Computed values

Q: What does DFT (r2SCAN) give for As2CuGa3Se2 (P-4m2)?
A: The lattice contribution to the thermal conductivity at 300 K, maximized over direction (Boltzmann equation, r2SCAN functional) is 12.37 W/(m·K).

Q: What does DFT (r2SCAN) give for Ag2Mg7 (P-3m1)?
A: The bulk modulus B is 49 GPa.

Q: What does DFT (r2SCAN) give for the (11-22) surface of Tb2RhAl3 (P63/mmc)?
A: The surface energy is 1.4 J/m^2.

Q: What does DFT (r2SCAN) give for the (0001) surface of DyOF (R-3m) (remark: 4f levels left out)?
A: The ionization potential is 6.7 eV.

Q: What does r2SCAN+rVV10 give for CaSr4Te5 (I4/m)?
A: The calculated Eg^dir is 2.49 eV.

Q: What does strained cells' stresses (r2SCAN+rVV10) give for AgGaSe4Sn (I-4)?
A: The longitudinal modulus M passed to AMSET is 56 GPa.

Task: estimate the Boltzmann equation in r2SCAN+U result for MnO3Te (Pnma) (remark: without scattering by spins).
Answer: lattice thermal conductivity anisotropy κ_max/κ_min at 300 K (r2SCAN+U, BTE) 1.35, lattice thermal conductivity along the least conductive direction at 300 K (BTE, r2SCAN+U) 2.06 W/(m·K) and κl,avg at T = 300 K from r²SCAN+U 2.37 W/(m·K)

Q: What does DFT (r2SCAN) give for Rh4Ru (R-3m)?
A: The net magnetization is 0.0 μB/atom.

Task: estimate the DFT (r2SCAN) result for a (010)-oriented surface of AsCdCsO4 (P2_1/m).
Answer: surface energy 0.3 J/m^2

Q: What does DFT (r2SCAN) give for CuAl5 (P4/mmm)?
A: The atomic volume is 15 A^3/atom.

Q: What does DFT (r2SCAN) give for spinel ZnFe2O4 (Fd-3m)?
A: The largest local moment is 3.90 Bohr magnetons, the magnetization is 0.00 T and the energy gain of the FM state over the most stable alternative spin configuration is -34 meV per magnetic atom.
Measurements on ZnFe2O4 (Fd-3m) find an ordered moment of 3 μB (single crystal, for Fe, 6 K, single-crystal neutron diffraction). Measurements on ZnFe2O4 (spinel, Fd-3m) find a saturation magnetisation of 0.276 T (film, nanostructure, sputtered, annealed 300 C in air, nanocrystalline, cation-disordered, field in plane).

Task: estimate the r2SCAN+rVV10 result for a (110)-oriented surface of CdGeIn2N4 (I-42m).
Answer: surface energy 1.8 J/m^2

Task: estimate the hybrid DFT (HSE06) result for AgMg2AlS4 (I-42m).
Answer: calculated Eg^dir 3.78 eV

Task: estimate the r2SCAN+rVV10 with independent particles and G0W0's gap, at long wavelengths result for Mg3Te4Zn (I-42m).
Answer: long-wavelength birefringence in the independent-particle approximation 0.000 and static refractive index in the independent-particle approximation 2.27

Task: estimate the Boltzmann equation in r2SCAN+rVV10 result for AlHNaP (P3m1) (temperature: 300).
Answer: mean κ_lat at T = 300 K obtained by solving the phonon Boltzmann equation with r2SCAN force constants 4.03 W/(m·K), vdW-corrected r2SCAN phonon thermal conductivity κph in the direction of poorest heat conduction at 300 K 2.44 W/(m·K), maximum-to-minimum directional phonon thermal conductivity ratio at 300 K from vdW-corrected r²SCAN 1.98, mean phonon Γ/ω (r2SCAN+vdW, 300 K) 2.2 % and off-diagonal share of the lattice thermal conductivity at 300 K from r2SCAN Boltzmann transport 2.85 %

Q: What does DFT (r2SCAN) give for Hf4ZrC4 (I4/m)?
A: The ρ_calc is 11.21 g/cm^3, the energy above the lowest-energy combination of other phases is 28 meV per atom, the cohesive energy of the solid is 7.83 eV per atom and the density of states at the Fermi energy is 0.21 per eV per atom.

Task: estimate the r2SCAN+rVV10 result for a (111)-oriented surface of orthorhombic AsZn.
Answer: surface energy 0.7 J/m^2

Q: What does DFT (r2SCAN) give for GaMg2Ni2 (C2/c)?
A: The atomic volume is 15 A^3/atom.

Task: estimate the r2SCAN+rVV10 result for AlInSe4Zn (I-4).
Answer: ρ_calc 4.87 g/cm^3, energy above the lowest-energy combination of other phases -1 meV per atom and cohesive energy of the solid 3.55 eV per atom

Q: What does DFT (r2SCAN) give for PTiV (Pnma)?
A: The minimum eigenvalue of the electron-phonon resistivity tensor ρe-ph at 300 K is 30.33 micro-ohm cm.

Q: What does DFT (r2SCAN) give for the (10-11) surface of AlB2-type NbB2 (P6/mmm)?
A: The work function Φ is 4.4 eV.
Measurements on NbB2 (P6/mmm) find a work function of 3.65 eV (probably effective work function, thermionic emission).

Task: estimate the DFT (r2SCAN) result for a (210)-oriented surface of AsHfTa (Pnma).
Answer: surface energy 1.8 J/m^2

Q: What does DFT (r2SCAN) give for B2Ir3Sc (P-62m)?
A: The ΔHf is -0.7 eV per atom.

Task: estimate the DFT (r2SCAN) result for kesterite-type CuInS4Zn2.
Answer: calculated bandgap energy 1.2 eV

Task: estimate the DFT (r2SCAN) result for In3O4 (Fd-3m).
Answer: ρ_calc 6.82 g/cm^3, energy above the lowest-energy combination of other phases 117 meV per atom, cohesive energy of the solid 4.30 eV per atom and density of states at the Fermi energy 0.19 per eV per atom

Q: What does DFT (r2SCAN) give for Ca2GaN (Cmcm)?
A: The ρ_calc is 3.36 g/cm^3, the energy above the lowest-energy combination of other phases is 54 meV per atom, the cohesive energy of the solid is 3.72 eV per atom and the density of states at the Fermi energy is 0.30 per eV per atom.

Q: What does DFT (r2SCAN) give for the (001) surface of Hf2ZrPb (Cmcm)?
A: The work function Φ is 4.1 eV.

Q: What does DFT (r2SCAN) give for O5Sc2Ti (Cmcm) (temperature: 300, grain: 20)?
A: The lattice contribution to the thermal conductivity at 300 K, maximized over direction (Boltzmann equation, r2SCAN functional) is 9.85 W/(m·K), the Tr(κL)/3 of the isotopically pure material at 300 K (BTE, r2SCAN functional) is 9.30 W/(m·K), the Γ_4ph/Γ_total of heat-carrying phonons at 300 K (r2SCAN, BTE) is 7.1 %, the r2SCAN BTE mean free path Λ50 at 50% thermal conductivity accumulation at 300 K is 42.0 nm, the κph,a (300 K, r2SCAN BTE) is 9.70 W/(m·K) and the r2SCAN lattice thermal conductivity κL in the b direction at 300 K from the phonon Boltzmann equation is 8.32 W/(m·K).

Q: What does HSE06+D3 give for CdCrO4 (Cmcm)?
A: The calculated bandgap energy is 3.7 eV.

Q: What does r2SCAN+rVV10 give for Cd4Se6Si (Cc)?
A: The modulus of elasticity in shear is 18 GPa and the Young's modulus is 47 GPa.

Task: estimate the DFT (r2SCAN) result for HfMoN2 (Pnma).
Answer: r2SCAN BTE mean free path Λ50 at 50% thermal conductivity accumulation at 300 K 45.8 nm and proportion of the scattering of heat-conducting phonons due to four-phonon processes at 300 K with the r²SCAN meta-GGA 2.72 %

Q: What does r2SCAN+rVV10 give for Nd2CdO2Se2 (P42/nmc)?
A: The ρ_calc is 6.61 g/cm^3 and the energy above the lowest-energy combination of other phases is 7 meV per atom.